{"formula": "CdMgS₂", "sg": "R3̄m", "case": "-1.6% [112̄0] uniaxial strain", "xc": "GLLB-SC", "orientationally averaged effective hole mass (harmonic average) [m_0]": 0.833}
{"formula": "Fe₂Lu", "sg": "Fd3̄m", "xc": "RPBE", "remark": "doubtful: it includes the strain energy of another functional's geometry", "heat of formation [eV/atom]": -0.1}
{"formula": "N₄VZr₃", "sg": "Pm3̄m", "case": "+0.5% isotropic strain within the (001) plane", "xc": "PBEsol", "net magnetic moment μ [μB per atom]": 0.0}
{"formula": "Al₂I₂P₂Zn", "sg": "Fmm2", "case": "C2 chemical order, 100% hetero-pairs", "xc": "PET-MAD-S 1.6 (machine-learned potential)", "average volume per atom [Å^3/atom]": 28}
{"formula": "rhombohedral AlBiO₃", "xc": "PBEsol", "remark": "doubtful", "longest O bond length in the first coordination shell [Å]": 1.971}
{"formula": "Ca₆GaN₅", "sg": "P6₃/mcm", "xc": "MACE-MPA-0 (machine-learned potential)", "heat of formation [eV/atom]": -0.8}
{"formula": "S₂Te₂VW", "sg": "P6̄m2", "case": "in the WMoS₂Te₂ lattice", "xc": "PBEsol", "density of states N(E) averaged over approximately EF ± 0.2 eV [states/eV per atom]": 0.416, "spin polarization near the Fermi level [%]": -33.25, "maximum spin magnetic moment on a single atom [μB]": 0.699}
{"formula": "froodite (Bi₂Pd)", "case": "relaxed from P1̄", "xc": "r2SCAN+D3(BJ)", "mass per unit volume [g/cm³]": 11.59, "average nearest-neighbour interatomic distance [Å]": 2.846, "unit-cell parameter a [Å]": 12.74, "unit-cell edge length b [Å]": 4.266, "cell parameter along the c axis [Å]": 5.683, "β (conventional cell) [degrees]": 103.3, "measured": "density 11.5 g/cm³ (froodite, synthetic, measured), a = 12.75, b = 4.29, c = 5.67 Å (single crystal, single-crystal X-ray films, on the paper's own axes)"}
{"formula": "PtSSe", "case": "sheet, +1% biaxial strain in its plane", "xc": "PBEsol", "E_vac − E_VBM [eV]": 5.8}
{"formula": "wurtzite OZn", "xc": "r2SCAN", "calculated smallest valence-to-conduction band gap at the same k-point [eV]": 1.237, "measured": "band gap 3.4 eV"}
{"formula": "Cs2ClBr", "sg": "R-3m", "xc": "PBEsol", "electron effective mass [m_0]": 0.38}
{"formula": "W5Mo2N7", "sg": "P-6m2", "case": "at 6 GPa", "xc": "r2SCAN", "density of states N(E) averaged over approximately EF ± 0.4 eV [states/eV per atom]": 0.504}